MnRh₄Ti₃ in P4/mmm, #123, neutral Ti vacancy (next to 8 Rh and 6 Ti), calculated in a cell of 32 atoms
functional: DFT-PBEsol
remark: not the ground state
density of states within about 0.4 eV of the Fermi level: 0.714 states/eV per atom
spin polarisation near the Fermi level: -14.52 %
net spin moment of the cell: 16.59 μB
largest spin moment on one atom: 3.670 μB

Ga₄LaRhSi₂ in P4/mmm, #123
functional: PET-OMat-S (machine-learned potential)
shear modulus (Hill average): 39.82 GPa
Young's modulus (Hill average): 103.4 GPa
elastic constant C11: 126.1 GPa
elastic constant C12: 66.32 GPa
elastic constant C13: 63.31 GPa
elastic constant C33: 132.2 GPa

Al₄InY₅ in P4/mmm, #123, (1 1 0) face, d_slab = 10.1 Å
functional: DFT (LDA)
density of states within about 0.2 eV of the Fermi level: 0.611 states/eV per atom

HfSn₂Ti₃ in Amm2, #38
functional: optB88-vdW
density of states within about 0.4 eV of the Fermi level: 0.914 states/eV per atom

CuF₃Na in Pnma, #62, (0 0 1) face, d_slab = 8.1 Å
functional: hybrid DFT (HSE06)
ionization potential: 8.0 eV

Pd3Bi2MnO8 in P-1
functional: r2SCAN+rVV10
density of states within about 0.4 eV of the Fermi level: 0.167 states/eV per atom
spin polarisation near the Fermi level: 13.70 %
largest spin moment on one atom: 2.714 μB

Hf₃OZn in Cmcm, #63, (1 1 0) face, d_slab = 6.4 Å
functional: hybrid DFT (HSE06)
density of states within about 0.2 eV of the Fermi level: 0.750 states/eV per atom

Au₃InPd in C2/c, #15, substitutional Hg on the In site, 1/6 substitution
functional: SevenNet-l3i5 (machine-learned potential)
substitution energy: 0.8 eV

MgScRhZn in F-43m, (110) surface, 6.8 Å film
functional: DFT (LDA)
density of states within about 0.2 eV of the Fermi level: 0.775 states/eV per atom

Al₅W₂ in P4/mbm, #127, (1 0 0) face, d_slab = 13.7 Å
functional: DFT (r2SCAN)
mean distance to the nearest neighbour: 2.654 Å
distance between the film's outermost nuclei: 12.74 Å
shortest distance between two atoms: 2.578 Å

wolframite-type MgMoO₄
functional: hybrid DFT (HSE06)
energy of formation: -2.3 eV per atom
experiment: MgMoO4 (C2/m): formation enthalpy = -335.5 kcal/mol (298 K)

Co₂PtRh, slab cut parallel to the (100) plane, approximately 7 Å thick
functional: HISS
density of states within about 0.2 eV of the Fermi level: 0.236 states/eV per atom
spin polarisation near the Fermi level: -14.60 %
largest spin moment on one atom: 2.540 μB

PbSe2 in I4/mcm, W substituting for Pb, 1 in 8
functional: SCAN+rVV10
remark: doubtful: it includes the strain energy of another functional's geometry
substitution energy: 3.3 eV

Ca₃MgOS₃ in Amm2, #38
functional: DFT (r2SCAN)
mean electron mass: 0.51 electron masses

Cl₂H₃Rb₅ in C2/m, #12, (0 1 0) face, d_slab = 6.5 Å
functional: DFT (r2SCAN)
remark: doubtful: the cells may differ in a second way, such as a distortion that only some of them made, so their differences needn't come from the stated change
calculated smallest direct gap: 3.250 eV

Au₂InSr in P6₃/mmc, #194
functional: WC
remark: doubtful: it includes the strain energy of another functional's geometry
energy of formation: -0.6 eV per atom

CuSb₂Sn in I-42d, #122, (1 1 0) face, d_slab = 4.3 Å
functional: r2SCAN+SOC
surface energy: 0.5 J/m²

SSeSn, atomically thin sheet
functional: hybrid DFT (HSE06)
ionization potential: 6.7 eV

AlAu in I4/mcm, #140
functional: hybrid DFT (HSE06)
calculated band gap: 0.0 eV
experiment: AlAu (monoclinic B31, P21/m): band gap = 0 eV (metallic, no gap)

Sc4GaN5 in Immm, (001) surface, 7.8 Å film
functional: DFT-PBEsol
electron affinity: 2.8 eV

Be₂HgTe₄Zn in P3m1, #156, (11-20) face, d_slab = 10.4 Å
functional: DFT-PBEsol
electron affinity: 3.6 eV

Cu₃Rh in I4/mmm, #139
functional: WC
calculated band gap: 0.0 eV

HfTe5 in Cm, sheet, 1 layer
functional: N12-SX
calculated smallest direct gap: 1.050 eV
experiment: bulk HfTe5 (Cmcm): band gap = 0.03 eV (single crystal, Arrhenius fit of resistivity)

Ga₂N₄SnZn in Pmm2, #25, substitutional vanadium on the Sn site, 1/4 substitution
functional: HISS
calculated gap between filled and empty levels: 2.125 eV
net spin moment of the cell: 1 μB
largest spin moment on one atom: 0.858 μB